Calculated properties

Task: estimate the r2SCAN result for Co3MnTe4 [P-43m].
Answer: avg. Bader charge (Co) 0.47 e, avg. Bader charge (Mn) 0.83 e and avg. Bader charge (Te) -0.56 e

Q: What does r2SCAN+rVV10 give for NpOCl2 [#71]?
A: The absolute value of eQV_zz/h at the chlorine nucleus is 12.5 MHz and the maximum chlorine nuclear quadrupole resonance (NQR) frequency is 6.51 MHz.

Task: estimate the r2SCAN result for ScTiRu2 [#225].
Answer: electronic density of states at the Fermi level N(E_F) 0.50 per eV per atom

Q: What does r2SCAN give for Rb2Cr2O7 [C2/c]?
A: The pressure coefficient of the band gap dE_g/dP is -6.2 meV/GPa, the calculated band-gap deformation potential dE_g/d ln V is 0.12 eV, the calculated a_V (lowest direct gap) is -0.06 eV and the inverse volume compressibility is 19.4 GPa.

Q: What does r2SCAN give for Li2MnSnS4 [#7]?
A: The main component V_zz of the EFG tensor at Mn is -0.79 ×10²¹ V/m², the asymmetry parameter of the electric field gradient at Mn is 0.27, the absolute value of eQV_zz/h at the manganese nucleus is 6.34 MHz, the maximum manganese nuclear quadrupole resonance (NQR) frequency is 1.88 MHz, the main component V_zz of the EFG tensor at Sn is 0.84 ×10²¹ V/m² and the asymmetry parameter of the electric field gradient at Sn is 0.59.

Q: What does r2SCAN give for SrAl2O4 [#178]?
A: The calculated direct gap E_g^dir is 4.64 eV.
In experiments on SrAl2O4 (P21), the band gap is 6.5 eV.

Task: estimate the r2SCAN+U result for Co2Mn3Fe(PO4)6 [#1].
Answer: energy above the ground-state hull 26 meV atom⁻¹ and mass per unit volume 3.58 g cm⁻³

Q: What does r2SCAN give for Ni4GaGe3 [#8]?
A: The 11 component of the elastic stiffness tensor in Voigt notation is 210 GPa, the 12 component of the elastic stiffness tensor in Voigt notation is 112 GPa, the 13 component of the elastic stiffness tensor in Voigt notation is 109 GPa, the 22 component of the elastic stiffness tensor in Voigt notation is 258 GPa, the 23 component of the elastic stiffness tensor in Voigt notation is 107 GPa and the 33 component of the elastic stiffness tensor in Voigt notation is 281 GPa.

Q: What does r2SCAN give for Sc2HfIr [Cmcm]?
A: The avg. Bader charge (Sc) is 1.38 e, the avg. Bader charge (Hf) is 0.12 e and the avg. Bader charge (Ir) is -2.89 e.

Task: estimate the r2SCAN+rVV10 result for Zr2Te3 [#15].
Answer: E_form -0.99 eV per atom

Q: What does r2SCAN give for Sc3NiIr [Pmmn]?
A: The Im ε_inter at ħω = 0.5 eV is 56, the Im ε_inter at ħω = 0.75 eV is 31, the Im ε_inter at ħω = 1 eV is 26, the Im ε_inter at ħω = 1.25 eV is 25, the Im ε_inter at ħω = 1.5 eV is 24 and the Im ε_inter at ħω = 2 eV is 19.

Task: estimate the HSE06 result for Li6SeO6 [#148].
Answer: calculated band gap 4.39 eV

Q: What does r2SCAN give for La12SnGe5 [#71]?
A: The electron occupation of the 5p subshell per tin atom is 3.0, the normalized first moment of the occupied Sn 5p projected density of states about E_F is -1.64 eV, the electron occupation of the 4s subshell per germanium atom is 1.3, the normalized first moment of the occupied Ge 4s projected density of states about E_F is -8.14 eV, the electron occupation of the 4p subshell per germanium atom is 2.8 and the normalized first moment of the occupied Ge 4p projected density of states about E_F is -2.09 eV.

Q: What does r2SCAN+U+rVV10 give for FeVCl6 [#15]?
A: The compression modulus is 19 GPa.

Q: What does r2SCAN give for Pt2CuB2 [#139]?
A: The Im ε_inter at ħω = 3 eV is 16 and the Im ε_inter at ħω = 5 eV is 8.8.

Task: estimate the r2SCAN result for Sc5ZrZn4 [#123].
Answer: avg. Bader charge (Sc) 1.37 e, avg. Bader charge (Zr) -0.96 e and avg. Bader charge (Zn) -1.47 e